| compound | symmetry | system | theory | remark | result | measured |
|---|---|---|---|---|---|---|
| orthorhombic PtSi₂Ti | Pmc2₁ | - | PBE | - | unit-cell parameter a 3.843 Å; unit cell dimension b 4.680 Å; c lattice constant 6.653 Å; theoretical density 8.301 g/cc; mean nearest-neighbor separation 2.432 Å; shortest interatomic distance 2.424 Å | - |
| rhombohedral ordered AlAs₀.₂₅Sb₀.₇₅ | R3m | - | r2SCAN | - | unit-cell parameter a 4.282 Å; c lattice constant 41.98 Å; theoretical density 4.096 g/cc; mean nearest-neighbor separation 2.591 Å; shortest interatomic distance 2.469 Å | - |
| Zn3CdSn2O8 | Pm | - | PBEsol | - | unit-cell parameter a 5.323 Å; unit cell dimension b 3.280 Å; c lattice constant 9.623 Å | - |
| hexagonal Fe₃Mo | P6₃/mmc | - | PBEsol | - | unit-cell parameter a 5.051 Å; c lattice constant 4.048 Å | - |
| trigonal ordered Ga₀.₅Al₀.₅As | P3m1 | Ge_Al center (site 2 of 3), 16.7% Ge | r2SCAN | - | unit-cell parameter a 4.026 Å; c lattice constant 19.68 Å; average bond length at the dopant site (4 nearest neighbors) 2.468 Å; change in cell volume per atom 0.862 % | - |
| orthorhombic TiSiO₄ (titanium orthosilicate) | Cmmm | - | PBEsol | - | unit-cell parameter a 6.239 Å; unit cell dimension b 6.294 Å; c lattice constant 2.786 Å; theoretical density 4.249 g/cc; mean nearest-neighbor separation 1.826 Å; shortest interatomic distance 1.808 Å | - |
| rhombohedral CGe₂Si | R3m | - | LDA | - | unit-cell parameter a 3.531 Å; c lattice constant 17.87 Å | - |
| monoclinic Ag₃Cu₅O₄ | P2/m | Na_Ag center (site 2 of 3), 1 in 6 | PBE | - | unit-cell parameter a 4.321 Å; unit cell dimension b 6.091 Å; c lattice constant 7.002 Å; average bond length at the dopant site (2 nearest neighbors) 2.163 Å; change in cell volume per atom 0.405 % | - |
| trigonal AlAsGaN | P3m1 | - | PBEsol | - | unit-cell parameter a 3.564 Å; c lattice constant 11.80 Å | - |
| C15 HfZn2 | Fd-3m | Ti substituting for Hf, 1 in 8 | PBEsol | - | unit-cell parameter a 7.210 Å; average bond length at the dopant site (16 nearest neighbors) 3.003 Å; change in cell volume per atom -0.994 % | - |
| hcp magnesium metal | - | - | PBEsol | doubtful: the k-mesh, or the interpolation on it, may be too coarse | unit-cell parameter a 3.189 Å; c lattice constant 5.108 Å | a = 3.209, c = 5.209 Å (hcp, 300 K) |
| monoclinic KAuCl₄ (potassium tetrachloroaurate(III)) | P2₁/c | Pt_Au center (site 2 of 2), 1 in 4 | PBE | - | unit-cell parameter a 9.126 Å; unit cell dimension b 6.561 Å; c lattice constant 12.51 Å; average bond length at the dopant site (4 nearest neighbors) 2.284 Å; change in cell volume per atom -0.266 % | - |
| rhombohedral InGaZnO₄ (IGZO) | R3m | - | r2SCAN | - | unit-cell parameter a 3.311 Å; c lattice constant 25.76 Å; theoretical density 6.395 g/cc; mean nearest-neighbor separation 1.981 Å; shortest interatomic distance 1.911 Å | InGaZnO4 (R-3m): density 6.1 g/cm³ (single crystal, epitaxial film, X-ray reflectivity) |
| tetragonal Li₂NaPS₄ | I4̄ | Se_S center, 1 in 16 | PBE | - | unit-cell parameter a 5.691 Å; c lattice constant 11.08 Å; mean distance between the dopant and the closest atom 2.229 Å; change in cell volume per atom 1.028 % | - |
| Mg2Zn3SeTe4 | Cm | - | PBE | - | unit-cell parameter a 7.607 Å; unit cell dimension b 4.392 Å; c lattice constant 18.22 Å | - |
| tetragonal C₃Ge₂Si₄Sn | I4̄m2 | - | PBEsol | - | unit-cell parameter a 3.455 Å; c lattice constant 25.41 Å; theoretical density 4.515 g/cc; mean nearest-neighbor separation 2.067 Å; shortest interatomic distance 1.976 Å | - |
| Ti3AlC2 | P63/mmc | - | PBEsol | - | unit-cell parameter a 3.053 Å; c lattice constant 18.51 Å | a = 3.084, c = 18.63 Å (powder, Powder XRD) |
| trigonal NbS₂Te₂W | P3m1 | - | PBE+D3(BJ) | - | unit-cell parameter a 3.391 Å; c lattice constant 12.75 Å | - |
| cubic CuNi₂Zn | Fm3̄m | - | PBE | - | unit-cell parameter a 5.721 Å; theoretical density 8.739 g/cc; mean nearest-neighbor separation 2.477 Å; shortest interatomic distance 2.477 Å | - |
| RuAl2 | I4/mmm | under -0.5% of biaxial strain in the (001) plane | PBEsol | - | unit-cell parameter a 3.111 Å; c lattice constant 8.462 Å | - |
| hexagonal CrN₃Sr₃ | P6₃/m | - | r2SCAN | - | unit-cell parameter a 7.789 Å; c lattice constant 5.225 Å; theoretical density 4.317 g/cc; mean nearest-neighbor separation 2.131 Å; shortest interatomic distance 1.728 Å | a = 7.724, c = 5.249 Å (single crystal, single-crystal X-ray diffraction) |
| tetragonal zircon BVO | - | - | PBE | - | unit-cell parameter a 7.394 Å; c lattice constant 6.477 Å; theoretical density 6.076 g/cc; mean nearest-neighbor separation 1.844 Å; shortest interatomic distance 1.730 Å | a = 7.3, c = 6.457 Å (zircon), density 6.25 g/cm³ (dreyerite, X-ray) |
| orthorhombic PtGe₂ (platinum digermanide) | Pnnm | - | PBEsol | - | unit-cell parameter a 5.774 Å; unit cell dimension b 6.219 Å; c lattice constant 2.913 Å; theoretical density 10.81 g/cc; mean nearest-neighbor separation 2.499 Å; shortest interatomic distance 2.499 Å | a = 5.779, b = 6.197, c = 2.914 Å (diffraction, on the paper's own axes) |
| GaAl2N3 | P63mc | Si substituting for Ga, 12.5% Si | PBEsol | - | unit-cell parameter a 3.136 Å; c lattice constant 15.16 Å; average bond length at the dopant site (4 nearest neighbors) 1.777 Å; change in cell volume per atom -0.050 % | - |
| trigonal C₅Si | P3m1 | under +0.75% of biaxial strain in the (0001) plane ({111} on the underlying cubic axes) | PBEsol | - | unit-cell parameter a 2.735 Å; c lattice constant 6.743 Å | - |
| monoclinic Ag₂Al₅Cu₂Ni | Cm | Zn_Al center (next to 4 Ag, 1 Cu and 1 Ni), 1 in 15 | PBEsol | - | unit-cell parameter a 12.13 Å; unit cell dimension b 4.081 Å; c lattice constant 7.145 Å; average bond length at the dopant site (6 nearest neighbors) 2.585 Å; change in cell volume per atom -0.308 % | - |
| HfZrSnSe6 | P312 | - | PBE+D3(BJ) | - | unit-cell parameter a 6.539 Å; c lattice constant 6.081 Å; theoretical density 6.358 g/cc; mean nearest-neighbor separation 2.686 Å; mean layer spacing 6.081 Å | - |
| monoclinic ordered Ge₀.₃Si₀.₇ | Cm | B_Si center (site 6 of 7), 1 in 21 | LDA | - | unit-cell parameter a 12.66 Å; unit cell dimension b 3.817 Å; c lattice constant 9.346 Å; average bond length at the dopant site (4 nearest neighbors) 2.046 Å; change in cell volume per atom -3.171 % | - |
| Hf3TiC4 | R-3m | - | PBE | - | unit-cell parameter a 3.243 Å; c lattice constant 31.65 Å | - |
| tetragonal Al₃As₆Ga₄Sb | I4̄m2 | C_As center (site 3 of 3), 16.7% C | PBEsol | - | unit-cell parameter a 3.916 Å; c lattice constant 39.52 Å; average bond length at the dopant site (4 nearest neighbors) 2.122 Å; change in cell volume per atom -8.551 % | - |
| rhombohedral Co₃NiSi₄ | R3 | - | PBEsol | - | unit-cell parameter a 6.214 Å; c lattice constant 7.649 Å | - |
| Ga₅InSeTe₅ | - | 2D sheet | PBE | - | unit-cell parameter a 4.123 Å; unit cell dimension b 12.12 Å; mean nearest-neighbor separation 2.601 Å; thickness d from the bottommost to the topmost atom 5.457 Å; average distance between In and its 4 nearest neighbours 2.741 Å | - |